DFT results

KLaF4 [Cm]
functional: r²SCAN
volume: 15 Å³/atom

HoCa2SbO6 [Pc]
functional: r²SCAN
volume: 13 Å³/atom

AgAlSiTe4 [I-4]
functional: r²SCAN+rVV10
volume: 30 Å³/atom

Ag4Mg [I4/m]
functional: r²SCAN
volume: 17 Å³/atom

HgO [F-43m]
functional: optB86b-vdW
volume: 18 Å³/atom
observed: HgO (Imm2): volume 16.13 Å³/atom (diffraction)

LiMgPt2 [Fm-3m]
functional: r²SCAN
volume: 14 Å³/atom

LaRbS2 [R-3m]
functional: r²SCAN
volume: 31 Å³/atom
observed: volume 30.54 Å³/atom (293 K, diffraction)

antimonyl iodide (SbOI) [P4/nmm]
functional: r²SCAN+D4
volume: 23 Å³/atom

CoAs2 [P21/c]
functional: r²SCAN
volume: 15 Å³/atom
observed: volume 15.42 Å³/atom (diffraction)

HfZnF6 [P21/c]
functional: r²SCAN
volume: 15 Å³/atom

Li2Ge4Sb3 [R-3m]
functional: GGA-PBEsol
volume: 21 Å³/atom

Hf2Ga [I4/mcm]
functional: r²SCAN
volume: 20 Å³/atom
observed: volume 19.74 Å³/atom (diffraction)

Nb2PTe2 [R-3m]
functional: r²SCAN+rVV10
volume: 23 Å³/atom

Pb3V2O8 [C2/c]
functional: r²SCAN
volume: 15 Å³/atom
observed: Pb3V2O8 (R-3m): volume 16.27 Å³/atom (diffraction)

RuBaP [P4/nmm]
functional: optB86b-vdW
volume: 26 Å³/atom

In3Pd4Mg [Im-3m]
functional: r²SCAN
volume: 17 Å³/atom

MgIr2 [P63/mmc]
functional: r²SCAN
volume: 16 Å³/atom
observed: volume 16.17 Å³/atom (diffraction)

SnAs2O6 [P-31m]
functional: HSE
volume: 12 Å³/atom

Bi2K [Fd-3m]
functional: r²SCAN+rVV10
volume: 35 Å³/atom

AsSeI [P21/c]
functional: r²SCAN+rVV10
volume: 30 Å³/atom
observed: volume 30.09 Å³/atom (diffraction)

Ba2H2BrF [P3m1]
functional: r²SCAN+rVV10
volume: 22 Å³/atom

PbCaS2 [R-3m]
functional: r²SCAN
volume: 25 Å³/atom

Ga2GeS4 [P2]
functional: r²SCAN+rVV10
volume: 22 Å³/atom

Ba2CsI4Cl [I4/mcm]
functional: r²SCAN+rVV10
volume: 42 Å³/atom